DFT results

PET-OMat-S+D3(BJ) (machine-learned potential) run on InGa3Te4 [P3m1] finished: VRH shear modulus G = 16.25 GPa, VRH Young's modulus = 40.74 GPa, elastic stiffness constant C11 = 65.37 GPa, elastic stiffness constant C12 = 21.40 GPa, elastic stiffness constant C13 = 12.12 GPa, elastic stiffness constant C33 = 37.75 GPa
PET-MAD-S 1.6+D3(BJ) (machine-learned potential) run on CuBiPCl [P3m1] finished: VRH shear modulus G = 15.84 GPa, VRH Young's modulus = 41.12 GPa, elastic stiffness constant C11 = 72.73 GPa, elastic stiffness constant C12 = 25.80 GPa, elastic stiffness constant C13 = 13.60 GPa, elastic stiffness constant C33 = 58.48 GPa
MACE-MPA-0 (machine-learned potential) run on Ga5SbSe4Te5 [Cm, #8] (remark: doubtful: it relaxed to a cell whose proportions differ from the given one's by over 8%) finished: VRH shear modulus G = 8.52 GPa, VRH Young's modulus = 22.06 GPa
PET-OMat-S (machine-learned potential) run on FePtNi2 [P-3m1, #164] finished: VRH shear modulus G = 71.70 GPa, VRH Young's modulus = 192.1 GPa, elastic stiffness constant C11 = 314.7 GPa, elastic stiffness constant C12 = 151.8 GPa, elastic stiffness constant C13 = 137.6 GPa, elastic stiffness constant C33 = 315.2 GPa
MACE-MPA-0 (machine-learned potential) run on InAlO3 [R3c, #161] finished: VRH shear modulus G = 91.25 GPa, VRH Young's modulus = 231.6 GPa, elastic stiffness constant C11 = 344.4 GPa, elastic stiffness constant C12 = 148.3 GPa, elastic stiffness constant C13 = 84.73 GPa, elastic stiffness constant C33 = 231.5 GPa
vdW-DF-cx run on PtS2 [P-3m1, #164] finished: VRH shear modulus G = 43.27 GPa, VRH Young's modulus = 103.4 GPa, elastic stiffness constant C11 = 219.2 GPa, elastic stiffness constant C12 = 65.65 GPa, elastic stiffness constant C13 = 37.12 GPa, elastic stiffness constant C33 = 30.45 GPa
PBE run on ZnTiO3 [Pm-3m, #221], at 3 gigapascals finished: VRH shear modulus G = 66.00 GPa, VRH Young's modulus = 177.6 GPa, elastic stiffness constant C11 = 315.9 GPa, elastic stiffness constant C12 = 129.0 GPa, elastic stiffness constant C44 = 52.12 GPa
SevenNet-0 (machine-learned potential) run on ordered Sc0.5In0.25Ga0.25N [Cmmm, #65] finished: VRH shear modulus G = 101.1 GPa, VRH Young's modulus = 260.3 GPa
GFN1-xTB (tight binding) run on 3R graphite (C), relaxed from R-3m polymorph 1 finished: VRH shear modulus G = 110.5 GPa, VRH Young's modulus = 275.3 GPa, energy relative to the P63/mmc phase = 0.37 meV atom⁻¹, polycrystalline Poisson's ratio ν (Hill average) = 0.246 [measured: C (diamond, Fd-3m): shear modulus = 535.7 GPa (298 K, isotropic average), Young's modulus = 1143 GPa (polycrystal, 300 K, CVD diamond), Poisson's ratio = 0.069 (polycrystal, CVD)]
PET-MAD-S 1.6 (machine-learned potential) run on TaWMoP3 [Cm, #8] finished: VRH shear modulus G = 117.9 GPa, VRH Young's modulus = 296.2 GPa
PET-MAD-S 1.6 (machine-learned potential) run on SnGe2N4 [R3m, #160] finished: VRH shear modulus G = 129.2 GPa, VRH Young's modulus = 321.9 GPa, elastic stiffness constant C11 = 408.0 GPa, elastic stiffness constant C12 = 127.5 GPa, elastic stiffness constant C13 = 93.79 GPa, elastic stiffness constant C33 = 458.4 GPa
SevenNet-l3i5 (machine-learned potential) run on cubic perovskite KPbBr3 finished: VRH shear modulus G = 7.03 GPa, VRH Young's modulus = 18.77 GPa, elastic stiffness constant C11 = 44.25 GPa, elastic stiffness constant C12 = 6.34 GPa, elastic stiffness constant C44 = 3.08 GPa, polycrystalline Poisson's ratio ν (Hill average) = 0.335
SevenNet-0 (machine-learned potential) run on RuCuZn4 [P6/mmm, #191] finished: VRH shear modulus G = 19.80 GPa, VRH Young's modulus = 56.18 GPa, elastic stiffness constant C11 = 149.4 GPa, elastic stiffness constant C12 = 120.2 GPa, elastic stiffness constant C13 = 87.94 GPa, elastic stiffness constant C33 = 146.8 GPa
PBE run on RbTlSnF6 [P3m1, #156] finished: VRH shear modulus G = 6.05 GPa, VRH Young's modulus = 16.41 GPa, elastic stiffness constant C11 = 35.89 GPa, elastic stiffness constant C12 = 17.72 GPa, elastic stiffness constant C13 = 10.89 GPa
PBEsol run on Ga3P2Sb [I-4m2], on the lattice of Ga3As2Sb finished: VRH shear modulus G = 38.60 GPa, VRH Young's modulus = 90.47 GPa, elastic stiffness constant C11 = 102.6 GPa, elastic stiffness constant C12 = 9.17 GPa, elastic stiffness constant C13 = 26.46 GPa, elastic stiffness constant C33 = 84.33 GPa
PET-OMAD-S+D3(BJ) (machine-learned potential) run on zinc-blende CdSe [F-43m, #216] finished: VRH shear modulus G = 13.49 GPa, VRH Young's modulus = 37.47 GPa, elastic stiffness constant C11 = 65.93 GPa, elastic stiffness constant C12 = 51.47 GPa, elastic stiffness constant C44 = 20.45 GPa [measured: CdSe (F-43m): Young's modulus = 53 GPa (film, on GaSb (211)B substrate, nanoindentation); CdSe (P63mc): shear modulus = 15.29 GPa (polycrystal, 295 K, from pulse-echo speeds of sound)]
SevenNet-0 (machine-learned potential) run on Zr6TiTe2 [P-62m, #189] finished: VRH shear modulus G = 25.87 GPa, VRH Young's modulus = 70.56 GPa, elastic stiffness constant C11 = 133.3 GPa, elastic stiffness constant C12 = 83.62 GPa, elastic stiffness constant C13 = 64.18 GPa, elastic stiffness constant C33 = 101.5 GPa
SevenNet-0 (machine-learned potential) run on Sr2NbSnO6 [P4/mmm] finished: VRH shear modulus G = 69.87 GPa, VRH Young's modulus = 179.8 GPa, elastic stiffness constant C11 = 275.4 GPa, elastic stiffness constant C12 = 65.07 GPa, elastic stiffness constant C13 = 76.53 GPa, elastic stiffness constant C33 = 276.3 GPa
MACE-MPA-0 (machine-learned potential) run on Mg3Cu5S7Se [P3m1] finished: VRH shear modulus G = 16.68 GPa, VRH Young's modulus = 45.81 GPa, elastic stiffness constant C11 = 86.42 GPa, elastic stiffness constant C12 = 52.19 GPa, elastic stiffness constant C13 = 41.80 GPa, elastic stiffness constant C33 = 97.34 GPa
PET-MAD-S 1.6 (machine-learned potential) run on TaNbMoP3 [Amm2, #38] finished: VRH shear modulus G = 113.5 GPa, VRH Young's modulus = 280.2 GPa, polycrystalline Poisson's ratio ν (Hill average) = 0.234, aggregate compressional wave velocity VP = 6.259 km s⁻¹, shear sound speed (polycrystalline) = 3.688 km s⁻¹, θD^el = 489.7 K
PET-OMat-S (machine-learned potential) run on HfW [Cmmm, #65] finished: VRH shear modulus G = 43.61 GPa, VRH Young's modulus = 120.5 GPa, polycrystalline Poisson's ratio ν (Hill average) = 0.381, aggregate compressional wave velocity VP = 3.730 km s⁻¹, shear sound speed (polycrystalline) = 1.634 km s⁻¹, θD^el = 208.0 K
PBEsol run on MgAgAs-type ScAuSn finished: VRH shear modulus G = 46.78 GPa, VRH Young's modulus = 121.9 GPa, elastic stiffness constant C11 = 148.4 GPa, elastic stiffness constant C12 = 79.98 GPa, elastic stiffness constant C44 = 57.67 GPa, polycrystalline Poisson's ratio ν (Hill average) = 0.302
PET-OMAD-S (machine-learned potential) run on NbW2Mo2Si10 [Fmmm, #69] finished: VRH shear modulus G = 153.5 GPa, VRH Young's modulus = 366.1 GPa
MACE-MPA-0 (machine-learned potential) run on InGaAlSb3 [Cm, #8] finished: VRH shear modulus G = 22.68 GPa, VRH Young's modulus = 58.53 GPa
PET-OMat-S (machine-learned potential) run on FeIr3Ni2 [P3m1, #156] finished: VRH shear modulus G = 119.8 GPa, VRH Young's modulus = 312.9 GPa, elastic stiffness constant C11 = 474.8 GPa, elastic stiffness constant C12 = 176.6 GPa, elastic stiffness constant C13 = 172.7 GPa, elastic stiffness constant C33 = 436.5 GPa
SevenNet-0 (machine-learned potential) run on Ag3CuNi2Sn2 [P-4m2, #115] finished: VRH shear modulus G = 14.59 GPa, VRH Young's modulus = 41.80 GPa, elastic stiffness constant C11 = 123.3 GPa, elastic stiffness constant C12 = 92.55 GPa, elastic stiffness constant C13 = 94.05 GPa, elastic stiffness constant C33 = 117.8 GPa
MACE-MPA-0 (machine-learned potential) run on Ti3InC [Pm-3m], on the lattice of Sc3InC finished: VRH shear modulus G = 36.65 GPa, VRH Young's modulus = 89.57 GPa, elastic stiffness constant C11 = 88.60 GPa, elastic stiffness constant C12 = 36.21 GPa, elastic stiffness constant C44 = 45.90 GPa, polycrystalline Poisson's ratio ν (Hill average) = 0.222
MACE-MPA-0 (machine-learned potential) run on Ba2TiNbO6 [P4/mmm, #123] finished: VRH shear modulus G = 87.57 GPa, VRH Young's modulus = 221.7 GPa, elastic stiffness constant C11 = 285.7 GPa, elastic stiffness constant C12 = 96.84 GPa, elastic stiffness constant C13 = 98.71 GPa, elastic stiffness constant C33 = 263.3 GPa
PET-OMat-S (machine-learned potential) run on FeNiSn2 [P6/mmm, #191] finished: VRH shear modulus G = 47.01 GPa, VRH Young's modulus = 121.5 GPa, elastic stiffness constant C11 = 157.2 GPa, elastic stiffness constant C12 = 81.20 GPa, elastic stiffness constant C13 = 52.17 GPa, elastic stiffness constant C33 = 192.0 GPa
SevenNet-0 (machine-learned potential) run on LaBiAl2O6 [P-3m1] finished: VRH shear modulus G = 27.17 GPa, VRH Young's modulus = 77.03 GPa, elastic stiffness constant C11 = 155.8 GPa, elastic stiffness constant C12 = 151.2 GPa, elastic stiffness constant C13 = 142.6 GPa, elastic stiffness constant C33 = 249.1 GPa
SevenNet-0 (machine-learned potential) run on SrPbSn2O6 [P4/mmm, #123] finished: VRH shear modulus G = 78.87 GPa, VRH Young's modulus = 200.2 GPa, elastic stiffness constant C11 = 270.3 GPa, elastic stiffness constant C12 = 82.10 GPa, elastic stiffness constant C13 = 81.43 GPa, elastic stiffness constant C33 = 268.5 GPa
r2SCAN run on In3As2Sb [I-4m2, #119] finished: VRH shear modulus G = 25.38 GPa, VRH Young's modulus = 65.49 GPa, elastic stiffness constant C11 = 91.93 GPa, elastic stiffness constant C12 = 24.24 GPa, elastic stiffness constant C13 = 40.37 GPa, elastic stiffness constant C33 = 73.87 GPa